Formula, Space group, Case, Method, Remark, Result, lab value
ordered CoGe₀.₂₅Si₀.₇₅, R3, uniaxial [11̄00] strain of +1%, DFT (PBE), -, E_strain 0.870 meV atom⁻¹; uniaxial tensile stress (negative in compression) 2.585 GPa, -
neodymium ruthenium iron silicide (Nd₂Ru₃Fe₃Si₄), P2/m, -, PET-OMat-S (machine-learned potential), -, polycrystalline shear modulus in the Voigt-Reuss-Hill approximation 74.65 GPa; VRH Young's modulus 190.7 GPa, -
lanthanum yttrium scandium oxide (LaYSc₂O₆), Cm, uniaxial [100] strain of +0.75%, HSE06 hybrid DFT, -, computed lowest direct band-gap energy E_dir 4.970 eV, -
ordered Mg₂SbBr₀.₅Cl₀.₅, P2/m, -, DFT (PBE), "doubtful: the cells may differ in a second way, such as a distortion that only some of them made, so their differences needn't come from the stated change", density ρ 2.946 g cm⁻³; mean distance to the closest neighbouring atom 2.545 Å; cell parameter a 7.774 Å; cell parameter along the b axis 4.492 Å; unit-cell edge length c 7.799 Å; conventional-cell β 109.3 degrees, -
ordered Ta₀.₅Nb₀.₅P, Pmc2₁, -, DFT (PBE), -, volume per atom 18 Å3/atom, -
zinc-blende HgTe, -, pressure: 2 GPa, PET-OMat-S (machine-learned potential), without LO-TO splitting, highest phonon wavenumber at q = 0 (without LO–TO splitting) 114 cm^-1, "HgTe (zinc blende, F-43m): highest zone-centre phonon 116 cm⁻¹ (film, 1.5 K, resonant Raman scattering)"
B2 RhY, -, pressure: 8 GPa, PW91, doubtful, DOS near EF (about ±0.2 eV) 0.519 states/eV per atom; average vF 4.901 10⁵ m/s, -
gallium aluminum tin oxide (Ga₂Al₂SnO₈), C2/m, -, DFT (PBE), -, electron band mass 0.31 mₑ, -
orthorhombic BaO₃Ti, -, uniaxial [010] strain of +3%, MACE-MPA-0 (machine-learned potential), -, E_strain 5.289 meV atom⁻¹; uniaxial tensile stress (negative in compression) 3.884 GPa, -
tin oxide (SnO₂), Fddd, -, PBE+D3, -, volume per atom 23 Å3/atom, SnO2 (P42/mnm): volume 11.91 Å³/atom (diffraction)
strontium palladium oxide (Sr₂PdO₃), Immm, "+3.6% equibiaxial strain in (001), other strain components zero", revPBE, doubtful: the gap is so narrow that the bands may be crossed or inverted, computed E_gap 0.1 eV, -
indium gallium yttrium nitride (InGa₆YN₈), P4̄2m, -, PET-MAD-S 1.6 (machine-learned potential), -, frequency of the lowest Γ-point optical mode (negative values denote imaginary frequencies) 115.3 cm^-1, -